First-principles data

When the (210) surface of CaTe (F-43m) is calculated with r²SCAN+rVV10 (remark: perhaps lowered by a distortion), the surface formation energy is 0.53 J m-2.
When LaHg2 intermetallic (No. 191) is calculated with DFT (r2SCAN) (remark: the magnetic order is undecided), the max. atomic moment is 0.12 Bohr magnetons, the net magnetization is 0.00 T, the magnitude of the spin polarization at the Fermi level is 0.00 % and the E(lowest non-FM order) − E(FM) is -2 meV per magnetic atom.
When the calcium magnesium iron oxide CaMg30FeO32 (No. 123) is calculated with r²SCAN+U (remark: the magnetic order is undecided), the max. atomic moment is 3.37 Bohr magnetons, the net magnetization is 0.08 T and the E(lowest non-FM order) − E(FM) is 0.0 meV per magnetic atom.
When ZrGeSi (No. 63) is calculated with DFT (r2SCAN), the ρ_calc is 6.07 g/cm3, the ΔE vs. competing phases is 8 meV atom⁻¹, the E_coh per atom is 5.39 eV per atom and the DOS(EF) is 0.20 per eV per atom.
We ran Meep, on r²SCAN+rVV10 on the gadolinium palladium silicide GdPdSi3 (No. 107) and found that its WGP extinction ratio at 193 nm is 18.4 dB and its wire-grid transmission for the passed polarisation at 193 nm is 30 %.
We ran r²SCAN with the gap of HSE06, with independent particles on GaGeO3 (No. 162) and found that its maximum refractive index over all polarization directions at a wavelength of 532 nm is 1.96.
When the lead tin oxide PbSn3O8 (No. 154) is calculated with hybrid DFT (HSE06), the volume per atom is 18.4 Å3/atom.
When Ti3Pd4 (I4/mmm) is calculated with DFT (r2SCAN), the r.m.s. velocity on the Fermi surface is 2.87 10⁵ m/s, the a-axis plasma frequency is 3.77 eV, the Drude plasma frequency for E ∥ b is 3.77 eV and the Drude plasma frequency for E ∥ c is 2.47 eV.
We ran PBEsol, with the gap widened to HSE06's on the silver aluminum telluride AgAlTe2 (No. 122) (carriers: electrons) and found that its high-frequency dielectric constant with the band gap corrected to the HSE06 value is 7.5 and its static permittivity εs (HSE06-corrected band gap) is 9.5.
We ran Boltzmann equation in r²SCAN on CaLa2PtO6 (P21/c) and found that its Wigner coherence term as a fraction of the total lattice thermal conductivity at 300 K (r2SCAN, Boltzmann transport) is 10.24 %, its ratio of maximum to minimum directional lattice thermal conductivity at 300 K from the Boltzmann transport equation with the r2SCAN functional is 1.08, its κ_lat along the lowest-conductivity axis (T = 300 K, BTE, r²SCAN) is 3.26 W m-1 K-1, its mean fractional phonon linewidth ⟨Γ/ω⟩ at T = 300 K from r²SCAN is 2.6 % and its orientationally averaged κ_lat at 300 K from r2SCAN is 3.39 W m-1 K-1.
When Cd(OH)Cl (P63mc) is calculated with HSE06+D3, the ω_max(Γ) in HSE06 without LO-TO splitting is 3797 cm^-1, the HSE06-calculated ratio of the strongest infrared line's strength to the summed strength of all lines is 34 %, the band strength A of the most intense infrared absorption with the HSE06 hybrid functional is 467 km/mol per formula unit and the summed intensity of all IR-active modes per unit volume with the HSE06 hybrid functional is 23.23 km/mol per Å³.
When the calcium praseodymium copper phosphide CaPr2Cu4P4 (No. 12) is calculated with DFT (r2SCAN), the ρ_calc is 5.63 g/cm3, the ΔE vs. competing phases is 105 meV atom⁻¹ and the DOS(EF) is 0.07 per eV per atom.
We ran DFT (r2SCAN) on the (101) surface of TiCrAs2 (Pmma) and found that its surface formation energy is 1.16 J m-2.
We ran DFT (r2SCAN) on the yttrium bismuth oxide Y3BiO7 (No. 63) and found that its bulk modulus is 157 GPa.
When the silver bismuth telluride AgBiTe2 (No. 122) is calculated with r²SCAN+rVV10, the magnetic moment per atom is 0.00 Bohr magnetons per atom.
When Mg3ZnSe4 (P-43m) is calculated with r²SCANh, the low-frequency dielectric constant is 7.2.
We ran DFT (r2SCAN) on Nb8V intermetallic (No. 139) and found that its redness minus yellowness (a* − b*) is 0.3.
When Tl2MoO4 (C2) is calculated with r²SCANh, the magnetic moment per atom is 0.00 Bohr magnetons per atom.
When Sc2Rh3In intermetallic (No. 164) is calculated with DFT (r2SCAN), the bulk modulus is 160 GPa.
We ran r²SCAN, from the Fermi surface on SrCu2Ga intermetallic (No. 166) and found that its ⟨ħω_p⟩ is 5.78 eV.
When the barium manganese selenide Ba2MnSe3 (No. 62) is calculated with hybrid DFT (HSE06), the calculated smallest valence-to-conduction band separation at the same k-point is 2.53 eV and the calculated band gap with SOC is 2.49 eV.
We ran DFT (r2SCAN) on SnGa4Sb2Te (No. 121) and found that its BTE-calculated LTC along the a axis at 300 K using r2SCAN is 14.17 W m-1 K-1, its b-axis lattice thermal conductivity at 300 K from the Boltzmann transport equation with r2SCAN is 14.17 W m-1 K-1, its κph ∥ c (300 K, BTE, r2SCAN) is 12.64 W m-1 K-1, its phonon mean-free-path at a normalised accumulated thermal conductivity of 0.5 at 300 K (Peierls–Boltzmann equation, r²SCAN) is 159.1 nm, its average LTC at 300 K excluding isotope scattering, from r2SCAN Boltzmann transport calculations is 13.93 W m-1 K-1 and its fractional four-phonon contribution to the inverse lifetime of heat-carrying phonons at 300 K from Boltzmann transport theory at the r2SCAN level is 11.9 %.
When the scandium zirconium carbide Sc2ZrC2 (No. 164) is calculated with DFT (r2SCAN), the bulk modulus is 106 GPa.
When HfSi2O6 (No. 15) is calculated with hybrid DFT (HSE06), the E_form is -3.14 eV per atom.
When TaMn3Ni12 intermetallic (No. 229) (double counting: fixed, bands: r2scan, kelvin: 600) is calculated with r²SCAN+DMFT at 600 K with a fixed double counting (remark: sensitive to the assumed scattering), the DMFT power factor in the paramagnetic state at 600 K is 7.9 μW/(cm K²).
We ran r²SCAN+rVV10 on Y3Cu2In3 intermetallic (No. 189) and found that its imaginary part of the interband dielectric function averaged over 800–2500 nm is 26.9, its volume-normalized absorption cross-section of a small spherical particle in water, averaged over λ = 700–1350 nm is 4.8 μm² per μm³ and its volume-normalized absorption cross-section of a small spherical particle in water, averaged over λ = 400–700 nm is 19.5 μm² per μm³.
When the (0001) surface of SbSiTe3 (R-3) is calculated with r²SCAN+rVV10, the ionization energy is 4.95 eV.
When the tin oxide Sn2O3 (No. 14) is calculated with optB86b-vdW, the E_form is -1.65 eV per atom.
When the magnesium mercury telluride Mg2HgTe3 (No. 9) is calculated with DFT (r2SCAN), the volume per atom is 34.2 Å3/atom.
We ran GW (G₀W₀@r²SCAN) on the barium praseodymium indium telluride Ba2PrInTe5 (No. 36) (start: r²SCAN) (remark: 4f levels left out) and found that its calculated band-gap energy is 1.68 eV.
We ran AMSET without the carriers' screening of phonons (r²SCAN's bands fitted to HSE06's, with spin-orbit coupling) on the cadmium zinc telluride Cd2ZnTe3 (No. 9) and found that its fraction of hole scattering due to polar phonons in the pure crystal at 600 K is 93 %, its thermoelectric power factor (PF) anisotropy ratio, best/worst axis, with hole doping optimized for the best axis (AMSET, T = 600 K) is 1.0, its maximum p-type power factor along the best axis at 600 K from AMSET is 12.7 μW/(cm K²), its electrical conductivity σ computed with AMSET for 10¹⁹ cm⁻³ hole doping at 600 K is 38 S/cm and its μp from AMSET at 600 K and 10¹⁹ holes/cm³ is 24 cm²/(V s).
When phenacite-type Ge3N4 is calculated with DFT-PBEsol (remark: without LO-TO splitting), the highest optical phonon frequency at Γ is 890 cm^-1. Experiment gives Ge3N4 (Fd-3m) a highest zone-centre phonon of 856 cm⁻¹ (powder, Raman spectroscopy).